Calculated properties

| formula | symmetry | system | functional | remark | highest-frequency Γ mode without LO–TO splitting [cm^-1] | experiment |
|---|---|---|---|---|---|---|
| ScTl₂InCl₆ | R3 | - | MACE-MPA-0 (machine-learned potential) | without LO-TO splitting | 253 | - |
| Nb2CrMn | Fm-3m | - | r²SCAN | without LO-TO splitting | 269 | - |
| GaAl₃As₃Sb | R3m | - | PET-OMAD-S (machine-learned potential) | without LO-TO splitting | 363 | - |
| SrPd₂In | P6₃/mmc | uniaxial strain ∥ [112̄0]: +1% | PBEsol | without LO-TO splitting | 190 | - |
| delafossite LaCuO₂ | R3̄m | ε_biax = +1.2% in the (0001) plane | PBEsol+U | without LO-TO splitting | 635 | unstrained LaCuO2 (3-layer polytype, R-3m): highest zone-centre phonon 652 cm⁻¹ (powder, Raman) |
| NbNi₂In | Fm3̄m | - | PET-OMat-S (machine-learned potential) | without LO-TO splitting | 190 | - |
| Li₂Nb₂Se₃Te | P3m1 | - | HSE06 | without LO-TO splitting | 391 | - |
| ZrRuAg2 | I4/mmm | - | SevenNet-l3i5 (machine-learned potential) | without LO-TO splitting | 180 | - |
| AgCl | P6₃/mmc | - | PBEsol | without LO-TO splitting | 228 | AgCl (Fm-3m): highest zone-centre phonon 105 cm⁻¹ (290 K, far-infrared reflection) |
| V₅S₄ | I4/m | - | PBEsol | without LO-TO splitting | 430 | - |
| SrPbCu2As2 | P-3m1 | - | HSE06 | without LO-TO splitting | 195 | - |
| HfAu₂Cu | P4/mmm | constrained to the TaAu₂Cu lattice | PBEsol | without LO-TO splitting | 203 | - |
| Ag2Al2Se3Te | C2 | -3% biaxial strain in the (001) plane, other dimensions held | r²SCAN | without LO-TO splitting | 382 | - |
| SrMoF₆ | P312 | ε_biax = +0.8% in the (112̄0) plane | PBEsol | without LO-TO splitting | 607 | - |
| Hg₃S₂Te | Imm2 | - | PET-OMAD-S (machine-learned potential) | without LO-TO splitting | 265 | - |
| KSc₂BiO₆ | R3 | under an applied pressure of 8 GPa | r2SCAN+D3(BJ) | without LO-TO splitting | 735 | - |
| SnSi₃ | Cm | ε_biax = +3% in the (001) plane, all other strains zero | SevenNet-0 (machine-learned potential) | without LO-TO splitting | 401 | - |
| K₂Li₄BiSb | Pmm2 | uniaxial strain ∥ [001]: -0.75% | HSE06 | without LO-TO splitting | 393 | - |
| Cd2Zn4S3Se3 | P3m1 | +0.5% biaxial strain in the (10-10) plane | Stillinger-Weber (force field) | without LO-TO splitting | 431 | - |
| LaCdSi | I4₁md | - | r²SCAN | without LO-TO splitting | 310 | - |
| Ni₃Al₂Sn | P3̄m1 | - | r²SCAN | without LO-TO splitting | 308 | - |
| Ni₂TaAl₃ | Cmmm | - | HISS | without LO-TO splitting | 416 | - |
| SrCuO2 | Cmcm | at 7.5 GPa | PBEsol | without LO-TO splitting | 602 | SrCuO2 (Cmcm) at ambient pressure: highest zone-centre phonon 580 cm⁻¹ (single crystal, polarized far-infrared reflectivity fit) |
| Pb₂GeSiTe₈ | C2/m | - | MACE-MPA-0 (machine-learned potential) | without LO-TO splitting | 182 | - |